[r²SCAN+rVV10] chalcopyrite-type CuPN2: volume = 9.5 Å³ per atom
[r²SCAN+rVV10] copper tantalum telluride CuTa2Te4 (#11): volume = 24.1 Å³ per atom
[r2SCAN meta-GGA] C15 ZrW2: volume = 18.5 Å³ per atom [experimental value: volume = 18.36 Å³/atom (diffraction)]
[r²SCAN+rVV10] Ge1 Nb1 Sb1 (#129): volume = 18.9 Å³ per atom